* Ag<sub>3</sub>ClBr<sub>2</sub> (P-6m2): DFT-PBEsol (remark: doubtful) static dielectric constant 14.2
* Al4AsP3 (P-43m): DFT-PBEsol (remark: doubtful) static dielectric constant 10.8
* ZnHfP<sub>2</sub> (R3m): DFT-PBE static dielectric constant 15.9
* Rb<sub>2</sub>PtC<sub>2</sub> (P-3m1), on the lattice of K2PtC2: DFT-PBE (remark: doubtful) static dielectric constant 10.8
* YGaN<sub>2</sub> (P3m1), +1.2% biaxial strain in the (0001) plane: DFT-PBEsol (remark: doubtful) static dielectric constant 15.0
* ordered Sc<sub>0.4</sub>In<sub>0.4</sub>Al<sub>0.2</sub>N (Cm): DFT-PBEsol static dielectric constant 43.4
* alpha-BeSO<sub>4</sub>, -3% uniaxial strain along [110]: DFT-PBEsol static dielectric constant 4.4
* RbCl (Pm-3m), +1% biaxial strain in the (110) plane: DFT-PBEsol static dielectric constant 8.1 [expt.: unstrained RbCl (Fm-3m): static permittivity = 5 (at 2 MHz)]
* wurtzite GaN (P6<sub>3</sub>mc), -1% uniaxial strain along [1-100]: DFT-PBE static dielectric constant 10.8 [expt.: unstrained GaN (P63mc): static permittivity = 9 (300 K)]
* GaPSe<sub>4</sub> (I-4), -3.6% biaxial strain in the (001) plane: DFT-PBE static dielectric constant 10.7
* wurtzite InP, +1% uniaxial strain along [0001]: DFT-r2SCAN (remark: doubtful) static dielectric constant 12.3 [expt.: unstrained InP (cubic, F-43m): static permittivity = 12.35]
* ordered In<sub>0.5</sub>Al<sub>0.5</sub>N (P3m1), +0.5% biaxial strain in the (0001) plane: r2SCAN+D3(BJ) static dielectric constant 10.1
* Cs<sub>2</sub>AgAlF<sub>6</sub> (Fm-3m): DFT-PBEsol static dielectric constant 8.1
* ordered Mg<sub>0.25</sub>Cd<sub>0.25</sub>Zn<sub>0.5</sub>Te (Pm): DFT-PBEsol (remark: doubtful) static dielectric constant 10.9
* wurtzite CuI (P63mc), +1.6% uniaxial strain along [0001], other dimensions held: DFT-PBE (remark: doubtful) static dielectric constant 7.9 [expt.: unstrained CuI (F-43m): static permittivity = 6.5]
* ordered ZnS<sub>0.5</sub>Se<sub>0.5</sub> (P3m1): DFT-PBE static dielectric constant 10.1
* TiO<sub>2</sub> (Fd-3m): DFT-PBEsol static dielectric constant 7.1 [expt.: TiO2 (phase not stated): static permittivity = 90 (ceramic, typical value, at 60 Hz)]
* SrMgF<sub>4</sub> (Cmc2<sub>1</sub>): DFT-PBE static dielectric constant 11.8
* Mg5ZnO6 (Cmmm): DFT-PBEsol static dielectric constant 11.7
* layered hexagonal ScN: DFT-PBE (remark: doubtful) static dielectric constant 34.8 [expt.: ScN (Fm-3m): static permittivity = 29.5 (film, spectroscopic ellipsometry)]
* Ge2SiN4 (Cc), -3% uniaxial strain along [010], other dimensions held: DFT-PBEsol static dielectric constant 11.3
* ordered Hg<sub>0.25</sub>Mg<sub>0.75</sub>S (P3m1): DFT-PBE (remark: doubtful) static dielectric constant 9.4
* LuNaSSe (I4<sub>1</sub>md), +0.5% uniaxial strain along [110]: DFT-PBE static dielectric constant 23.0
* sulvanite-type Cu<sub>3</sub>TaSe<sub>4</sub>, +2.4% uniaxial strain along [111], other dimensions held: DFT-PBEsol static dielectric constant 7.5